DFT results

Q: What does r²SCAN+rVV10 give for RbNaSnSe₂ (Pnma)?
A: The crystallographic density Dx is 4.09 g/cm^3, the decomposition energy (negative if stable) is 14 meV per atom and the cohesive energy of the solid is 3.20 eV atom⁻¹.

Q: What does PBEsol+DMFT at 600 K, paramagnetic give for MnWO4 (F-43m) (double counting: following, kelvin: 600)?
A: The PM-phase electronic gap within DMFT is 4.4 eV, the largest long-lived local moment along one axis in paramagnetic DMFT is 4.8 Bohr magnetons and the largest instantaneous local magnetic moment along one axis from DMFT is 4.82 Bohr magnetons.

Task: estimate the r²SCAN+rVV10 result for NaTaCl₆ (P4₂/m).
Answer: cell volume per atom 25.8 Å^3/atom
In experiments on NaTaCl6 (P21/c), the volume is 26.33 Å³/atom (diffraction).

Q: What does r2SCAN meta-GGA give for GeH (I2₁3)?
A: The magnetic moment is 0.00 μ_B/atom.

Task: estimate the r²SCAN fit to orders, Monte Carlo result for tetragonal PdF₂ (transition: Néel).
Answer: Néel temperature TN from a fit to the energies of magnetic orderings 301 K
Experiment gives it a Néel temperature of 217 K (rutile).

Task: estimate the HSE06 hybrid DFT result for Ra2BaUO6 (P21/c).
Answer: calculated minimum vertical gap between the valence and conduction bands 4.06 eV

Q: What does r²SCAN+rVV10 give for DyB3O6 (R-3)?
A: The cell volume per atom is 11.1 Å^3/atom.

Q: What does r²SCAN+rVV10 give for BiMoI4Br2 (C2)?
A: The energetic preference for ferromagnetism over the lowest-lying alternative ordering is -11 meV per magnetic atom.

Task: estimate the r²SCAN+U result for CrVO₃ (Pnma).
Answer: heat of formation -2.36 eV atom⁻¹

Q: What does HSE06 hybrid DFT give for Rb₂NiF₄ (I4/mmm)?
A: The calculated minimum vertical gap between the valence and conduction bands is 6.33 eV.

Task: estimate the DFT (PBE) result for ErRh₂Si (Pnma).
Answer: heat of formation -1.01 eV atom⁻¹

Q: What does r2SCAN meta-GGA give for Th₃Ru₄Os₂P₆ (I4/mmm)?
A: The crystallographic density Dx is 10.75 g/cm^3, the decomposition energy (negative if stable) is 70 meV per atom, the cohesive energy of the solid is 6.29 eV atom⁻¹ and the density of states at the Fermi energy is 0.43 per eV per atom.

Q: What does HSE06 hybrid DFT give for La₂CuSbS₅ (Ima2)?
A: The calculated band gap Eg is 2.39 eV.
In the lab, it shows a band gap of 2.06 eV.

Task: estimate the r2SCAN meta-GGA result for Ba₁₃Ni₂In₄ (Immm).
Answer: largest atom-resolved magnetic moment 0.44 Bohr magnetons, magnetic polarization J 0.07 T, absolute value of the spin polarization at EF 17 % and energetic preference for ferromagnetism over the lowest-lying alternative ordering 236 meV per magnetic atom

Task: estimate the r2SCAN meta-GGA result for Sr₂Ni₃CuP₄ (P-4m2) (without spin polarization).
Answer: crystallographic density Dx 5.29 g/cm^3, cohesive energy of the solid 4.30 eV atom⁻¹ and density of states at the Fermi energy 0.57 per eV per atom

Q: What does r²SCAN+rVV10 give for LiBeN (Pmn2₁)?
A: The heat of formation is -1.02 eV atom⁻¹.